Calculated properties

PBEsol gives TiTa4NbGe3 in No. 146 a volume per atom of 17.5 Å3/atom.
PBEsol gives the neutral S vacancy (site 1 of 7) in ordered Cd0.125Zn0.875S0.875Se0.125 in No. 6 (32-site supercell, all Δμ = 0 relative to the elemental phases) an E_f of 3.83 eV.
HISS predicts that As substituting for Se (site 2 of 6) in a sheet of ScBi2SbSe6 (1 in 24) has a calculated largest spacing between adjacent energy levels near the Fermi level of 1.126 eV, a total spin moment per cell of 1 Bohr magnetons and a highest spin magnetic moment among all atomic sites of 0.234 Bohr magnetons.
r2SCAN+SOC gives a neutral Pd-on-P antisite in BaPdP in No. 187 (24-atom supercell) (remark: doubtful) a N(E) within ~0.4 eV of E_F of 0.485 states/eV per atom.
LDA predicts that the (0001) surface of hcp Co in P63/mmc (9.9 Å film) has a N(E) within ~0.2 eV of E_F of 0.962 states/eV per atom, a spin polarisation in the vicinity of the Fermi level of -57.24 %, a highest spin magnetic moment among all atomic sites of 1.670 Bohr magnetons, a MAE (positive for easy axis) of 0.075 meV atom⁻¹, a MAE per unit area of the film (positive for easy axis) of 1.181 mJ/m² and an orbital magnetic moment of the most magnetic element of 0.067 Bohr magnetons.
HSE06 predicts that Pt on the Ru site in Ru2GaB in No. 15 (substitution level 1/12) has a N(E) within ~0.4 eV of E_F of 0.298 states/eV per atom.
r²SCAN predicts that a neutral Mn-on-Nb antisite (next to 12 Mn, 3 Nb and 1 W) in Nb3WMn8 in No. 156 (36-atom supercell) (remark: doubtful) has a N(E) within ~0.4 eV of E_F of 1.001 states/eV per atom, a spin polarisation in the vicinity of the Fermi level of -1.41 %, a total spin moment per cell of 19.42 Bohr magnetons and a highest spin magnetic moment among all atomic sites of 3.481 Bohr magnetons.
PBEsol gives a (110)-oriented slab of Sr2Sn2Bi (slab thickness of about 9 Å, surface indexed in the ordered cell) a N(E) within ~0.2 eV of E_F of 0.635 states/eV per atom.
SG4 gives Ag2Cu2In in No. 166 (remark: doubtful: it includes the strain energy of another functional's geometry) a formation energy of 0.16 eV/atom.
r²SCAN predicts that Pd5AgZn4 in P4/mmm has a N(E) within ~0.4 eV of E_F of 0.248 states/eV per atom.
PBEsol+SOC predicts that the neutral Al vacancy (next to 8 Al and 6 Cr) in Cr3Al4 in No. 139 (35-atom supercell) (remark: doubtful: the cells may be in different spin or electronic states, so their differences needn't come from the stated change) has a N(E) within ~0.4 eV of E_F of 0.657 states/eV per atom, a total spin moment per cell of 11.52 Bohr magnetons and a highest spin magnetic moment among all atomic sites of 2.011 Bohr magnetons.
MACE-MPA-0 (machine-learned potential) predicts that the (001) surface of HfNi2Te3 in C2/m (7.1 Å film) has a surface energy σ of 0.37 J m-2.
HSE06 predicts that P on the C site (site 2 of 4) in ordered Si1.5Sn0.5C in No. 156 (substitution level 1/12) has a N(E) within ~0.4 eV of E_F of 0.072 states/eV per atom.
WC predicts that the neutral Sr vacancy (site 1 of 2) in Sr3ScIn12 in No. 123 (32-site supercell, all Δμ = 0 relative to the elemental phases) (remark: doubtful: it includes the strain energy of another functional's geometry) has an E_f of 2.30 eV.
PBEsol predicts that InGa2AsSb2 in Cm has a formation energy of -0.14 eV/atom.
rigid-ion Morse (force field) gives clinopyroxene CaZnGe2O6 a volume per atom of 12.4 Å3/atom. When it is measured, the volume is 12.01 Å³/atom (298 K, diffraction).
GAM predicts that the (11-20) surface of SrCoAsO6 in P312 (7.3 Å film) has an ionization potential of 6.46 eV.
PBEsol predicts that Y3LuZn4P4O4 in No. 6 has a volume per atom of 15.9 Å3/atom.
MVS predicts that the (11-20) surface of Y2CN2O2 in P-3m1 (3.7 Å film) has a calculated smallest direct gap of 4.441 eV.
HSE06 gives ordered Rb0.5K0.5CaSb in No. 99 a hole eff. mass (directional harmonic avg.) of 2.273 m_e.
LDA predicts that the ordered Sc0.5Ga0.25Al0.25N(010) surface in No. 12 (6.1 Å thick) (remark: doubtful: it includes the strain energy of another functional's geometry) has a surface energy σ of 2.52 J m-2.
PBEsol gives BaCu2Si in No. 12 a calculated bandgap energy of 0.00 eV.
r²SCAN predicts that TiAuAl2 in P4/mmm has a volume per atom of 15.7 Å3/atom.
HSE06+D3 gives CuAsF5 in No. 15 (remark: not the ground state) a calculated bandgap energy of 4.06 eV.
PBEsol+SOC gives Sc3Ru2Ni in No. 123 a N(E) within ~0.4 eV of E_F of 0.592 states/eV per atom.
MACE-MPA-0 (machine-learned potential) gives Pt2Pd8Sn in No. 12 a formation energy of -0.21 eV/atom.
MS0 gives the SrHfPt(100) surface in No. 129 (11.7 Å thick) (remark: doubtful: it includes the strain energy of another functional's geometry) a surface energy σ of 1.20 J m-2.
HSE06 predicts that the (110) surface of MnCo2Ga3 in P4/mmm (3.9 Å film) has a calculated bandgap energy of 0.00 eV.
r2SCAN+rVV10+SOC predicts that Pb on the Al site (8-fold site) in HfNi4Al3 in No. 166 (substitution level 1/12) has a N(E) within ~0.4 eV of E_F of 0.484 states/eV per atom.
r²SCAN gives the Cs2CaI4(100) surface in No. 139 (6.0 Å thick) an electron affinity of 1.31 eV.
r²SCAN predicts that Hf substituting for Mo in Nb2MoCu in P4/mmm (1 in 8) has a substitutional energy of 0.86 eV.
PBEsol predicts that the neutral N vacancy in Hf2TiInN in No. 123 (30-atom supercell) (remark: doubtful: the moment doesn't fit the electron count, so bands are partly filled on this k-mesh) has a calculated energy separation between the highest filled and lowest empty states of 0.000 eV.